First-principles data

- ordered In₀.₂₅Ga₀.₇₅N in P4̄3m, no. 215: r²SCANh V/N 12.2 Å³ per atom
- ordered Mg₀.₇₅Hg₀.₂₅S in P4̄3m, no. 215: PBE0 V/N 23.4 Å³ per atom
- NaZr₃Te₆ in P3̄m1, no. 164: optB86b-vdW V/N 29.0 Å³ per atom
- Sc₂VIr₅B₂ in P4/mbm, no. 127: r2SCAN V/N 13.4 Å³ per atom; vs measured: volume = 13.45 Å³/atom (diffraction)